## dinitrogen oxide (Pnma, orthorhombic)
HSE06+D3 results
b lattice parameter: 5.776 Å
lattice constant c: 5.473 Å
calculated density: 1.516 g/cm³
mean NN distance: 1.146 Å
shortest O–X distance (X in the first shell): 1.187 Å
maximum distance from O to its first-shell neighbors: 1.187 Å
experiment: N2O (solid, Pa-3): density = 1.605 g/cm³ (78 K)

## C₂₂H₁₆N₂ (P2₁/c, monoclinic), at p = 1 GPa
HSE06+D3 results
remark: doubtful: two programs disagree under rVV10
b lattice parameter: 7.252 Å
volume strain εV: -7.773 %
experiment: C22H16N2 (P21/c): a = 9.059, b = 7.515, c = 12.102 Å (single crystal, 120 K, single-crystal X-ray diffraction, on the paper's own axes)